Computed values

compound	symmetry	case	method	volume per atom [Å^3/atom]	experiment
Cu2CdSn3S8	R-3m	-	r2SCAN	22	-
Ba6Au3Sb	Amm2	-	r2SCAN	39	-
Ag5I4Cl	R3m	-	r²SCAN+rVV10	33	-
chalcopyrite ZnSiSb2	-	-	HSEsol	27	-
Ba2PbO4	Pbam	-	r2SCAN	18	Ba2PbO4 (I4/mmm): volume = 17.53 Å³/atom (diffraction)
Ca2Rh5B4	Fmmm	-	r2SCAN	14	volume = 13.54 Å³/atom (diffraction)
TbBr	R-3m	-	r²SCAN+rVV10	30	-
murdochite-type Ni6MnO8	Fm-3m	-	r2SCAN	9	volume = 9.60 Å³/atom (diffraction)
AlTi7F24	P-1	-	r²SCAN+U	13	-
CsCl-type ScCu	-	-	r²SCAN+rVV10	17	volume = 17.26 Å³/atom (diffraction)
TlBi3Si6O18	P3	-	r²SCANh	14	-
SrSn3Se4	Pm-3m	-	r²SCAN+rVV10	28	-
Lu7Bi8RhO32	C2	-	B3LYP	13	-
KMnPO4·H2O	Pmn21	-	r²SCAN+U+rVV10	11	-
VFe2B4	Immm	-	r2SCAN	8	-
V2Fe3Pt3	P4/mmm	-	r2SCAN	13	-
monoclinic Cu2SiS3	Cc	-	r2SCAN	17	-
ScWN3	Cc	treated as non-magnetic	r2SCAN	12	-
ThNb2O7	C2/m	-	r2SCAN	12	-
KIn4	I4/mmm	-	r²SCAN+rVV10	29	-
1T-TiTe2	P-3m1	-	vdW-DF3-opt2	26	volume = 26.76 Å³/atom (diffraction)
Ag2CdSiTe3Se	P1	-	r2SCAN	30	-
K2AuAs	Cmcm	-	r2SCAN	29	-
Li5Hg6Ga	Cmmm	-	r2SCAN	18	-
CaLaIr4Ga4	P4/mmm	-	r2SCAN	18	-
Hf3Te4	P63/m	-	r²SCAN+rVV10	29	-
KLi6TaO6	R-3m	-	r²SCAN+rVV10	10	-
CuCd2GaSe4	I-42m	-	r²SCAN+rVV10	25	-
CdI	P-3m1	-	rev-vdW-DF2	38	-
spinel MgIn2O4	Fd-3m	-	r2SCAN	13	-
Sr2AuSb	Fm-3m	-	r²SCAN+rVV10	30	-
LuIn7Ga24O48	Cm	-	B3LYP	12	-